Ag2PbGeO4 in No. 164, at p = 4 GPa | DFT-LDA | unit-cell edge length a: 3.186 Å | lattice parameter c: 12.71 Å | D_calc: 8.311 g/cc | mean nearest-neighbour (NN) spacing: 2.054 Å
GaBNP in No. 187, +1% (0001) biaxial strain | PBE+D3(BJ) | unit-cell edge length a: 3.233 Å | lattice parameter c: 6.952 Å | D_calc: 3.312 g/cc | mean nearest-neighbour (NN) spacing: 1.866 Å | minimum first-shell coordination distance d_min of B: 1.866 Å | first-shell B bond distance (max.): 1.866 Å
beta-Si3N4 in No. 176, +1.2% (0001) biaxial strain | DFT (PBEsol) | unit-cell edge length a: 7.719 Å | lattice parameter c: 2.897 Å | D_calc: 3.117 g/cc | mean nearest-neighbour (NN) spacing: 1.747 Å | minimum first-shell coordination distance d_min of N: 1.746 Å | first-shell N bond distance (max.): 1.756 Å; vs expt.: unstrained Si3N4 (β, P63/m): a = 7.595 Å, density 3.2 g/cm³ (whisker)
NiSi in No. 59, +2.4% (010) biaxial strain | DFT (PBEsol) | unit-cell edge length a: 3.016 Å | b: 3.179 Å | lattice parameter c: 4.790 Å | D_calc: 6.275 g/cc | mean nearest-neighbour (NN) spacing: 2.361 Å | minimum first-shell coordination distance d_min of Ni: 2.361 Å; vs expt.: NiSi (Pmmn): a = 3.027 Å (powder XRD, on the paper's own axes); unstrained NiSi (Pnma): density 5.93 g/cm³
ordered Ge0.75Si0.25O2 in No. 3, +1% (001) biaxial strain | r2SCAN meta-GGA | unit-cell edge length a: 4.296 Å | b: 5.315 Å | lattice parameter c: 4.677 Å | D_calc: 5.815 g/cc | mean nearest-neighbour (NN) spacing: 1.826 Å | minimum first-shell coordination distance d_min of Ge: 1.846 Å
hexagonal close-packed Zn, +1% axial strain in the [0001] direction | DFT (PBE) | unit-cell edge length a: 2.631 Å | lattice parameter c: 5.168 Å | D_calc: 7.006 g/cc | mean nearest-neighbour (NN) spacing: 2.631 Å | minimum first-shell coordination distance d_min of Zn: 2.631 Å | first-shell Zn bond distance (max.): 2.998 Å; vs expt.: unstrained Zn (hex, P63/mmc): a = 2.66 Å; unstrained Zn (hexagonal close-packed, P63/mmc): density 7.14 g/cm³
rocksalt LaN in No. 225 | DFT (PBE) | unit-cell edge length a: 5.311 Å | D_calc: 6.779 g/cc | mean nearest-neighbour (NN) spacing: 2.656 Å; vs expt.: a = 5.3 Å (NaCl type), density 6.73 g/cm³
ordered Mg0.5Zn0.5SnO2 in No. 99 | r2SCAN+rVV10 | unit-cell edge length a: 3.845 Å | lattice parameter c: 7.804 Å | D_calc: 5.630 g/cc | mean nearest-neighbour (NN) spacing: 2.050 Å
Gd6Ru2Ga in No. 71 | PBE+U | unit-cell edge length a: 9.457 Å | b: 9.531 Å | lattice parameter c: 10.47 Å
LaInO2Se in No. 10, at p = 10 GPa | DFT (PBEsol) | unit-cell edge length a: 4.926 Å | b: 3.396 Å | lattice parameter c: 5.415 Å | D_calc: 6.898 g/cc | mean nearest-neighbour (NN) spacing: 2.275 Å | mean bond length between the La site and its 2 nearest neighbours: 2.193 Å
SrMnNi2Au2 in No. 62 | DFT (PBE) | unit-cell edge length a: 12.29 Å | b: 5.210 Å | lattice parameter c: 7.147 Å
ordered W0.5Mo0.5SSe in No. 156, +1.5% (0001) biaxial strain | PBE+D3(BJ) | unit-cell edge length a: 3.262 Å | lattice parameter c: 12.34 Å | D_calc: 7.330 g/cc | mean nearest-neighbour (NN) spacing: 2.458 Å | minimum first-shell coordination distance d_min of Se: 2.534 Å | first-shell Se bond distance (max.): 2.541 Å
SrFe2P2 in I4/mmm, at 2.5 GPa | DFT (PBEsol) | unit-cell edge length a: 3.771 Å | lattice parameter c: 10.84 Å | D_calc: 5.631 g/cc | mean nearest-neighbour (NN) spacing: 2.361 Å | mean bond length between the Sr site and its 22 nearest neighbours: 3.367 Å; vs expt.: SrFe2P2 (I4/mmm) at ambient pressure: a = 3.825, c = 11.612 Å (crystal structure determination)
CaTiCl5 in No. 15 | DFT (PBEsol) | unit-cell edge length a: 10.92 Å | b: 7.781 Å | lattice parameter c: 9.252 Å | D_calc: 2.452 g/cc | mean nearest-neighbour (NN) spacing: 2.427 Å | angle between the a and c axes of the conventional cell: 114.0 deg
MgY6Ag in P-6m2 | DFT (PBE) | unit-cell edge length a: 6.975 Å | lattice parameter c: 5.492 Å | D_calc: 4.776 g/cc | mean nearest-neighbour (NN) spacing: 3.373 Å
AuCuIn in No. 63, +2% (001) biaxial strain | DFT (PBE) | unit-cell edge length a: 3.326 Å | b: 14.65 Å | lattice parameter c: 4.422 Å | D_calc: 11.57 g/cc | mean nearest-neighbour (NN) spacing: 2.778 Å | minimum first-shell coordination distance d_min of Cu: 2.750 Å
TiMoS4 in No. 187 | PBE+D3(BJ) | unit-cell edge length a: 3.219 Å | lattice parameter c: 11.86 Å | D_calc: 4.246 g/cc | mean nearest-neighbour (NN) spacing: 2.410 Å
CdAs2O6 in No. 162 | DFT (PBEsol) | unit-cell edge length a: 4.880 Å | lattice parameter c: 4.889 Å | D_calc: 5.900 g/cc | mean nearest-neighbour (NN) spacing: 1.902 Å | minimum first-shell coordination distance d_min of O: 1.851 Å | first-shell O bond distance (max.): 1.851 Å; vs expt.: a = 4.827, c = 4.866 Å (293 K, diffraction)
ordered Hf0.5Ti0.5Si in No. 31, -0.75% (001) biaxial strain | DFT (PBE) | unit-cell edge length a: 3.688 Å | b: 6.664 Å | lattice parameter c: 5.164 Å | D_calc: 7.392 g/cc | mean nearest-neighbour (NN) spacing: 2.525 Å | minimum first-shell coordination distance d_min of Ti: 2.568 Å
SiGe11 in No. 156 | DFT (PBE) | unit-cell edge length a: 4.040 Å | lattice parameter c: 20.00 Å | D_calc: 4.859 g/cc | mean nearest-neighbour (NN) spacing: 2.474 Å | minimum first-shell coordination distance d_min of Si: 2.442 Å | first-shell Si bond distance (max.): 2.461 Å
Hg4ZnS5 in R3m, -2.4% biaxial strain in the (10-10) plane | DFT (PBE) | unit-cell edge length a: 4.211 Å | lattice parameter c: 49.98 Å | D_calc: 6.852 g/cc | mean nearest-neighbour (NN) spacing: 2.495 Å | minimum first-shell coordination distance d_min of S: 2.328 Å | first-shell S bond distance (max.): 2.567 Å
NiAuAg6In4 in No. 8, -1% (010) biaxial strain | r2SCAN meta-GGA | unit-cell edge length a: 10.08 Å | b: 9.761 Å | lattice parameter c: 5.072 Å | D_calc: 10.43 g/cc | mean nearest-neighbour (NN) spacing: 2.830 Å | minimum first-shell coordination distance d_min of In: 2.765 Å
ordered Cd0.4Zn0.6S0.8Se0.2 in No. 160, -3.6% (0001) biaxial strain | DFT (PBEsol) | unit-cell edge length a: 3.790 Å | lattice parameter c: 50.44 Å | D_calc: 4.986 g/cc | mean nearest-neighbour (NN) spacing: 2.366 Å | minimum first-shell coordination distance d_min of S: 2.298 Å | first-shell S bond distance (max.): 2.483 Å
ordered PtNiSi0.5Ge1.5 in No. 6, +1% (001) biaxial strain | DFT (PBEsol) | unit-cell edge length a: 5.493 Å | b: 3.592 Å | lattice parameter c: 5.870 Å | D_calc: 10.80 g/cc | mean nearest-neighbour (NN) spacing: 2.369 Å | minimum first-shell coordination distance d_min of Ni: 2.267 Å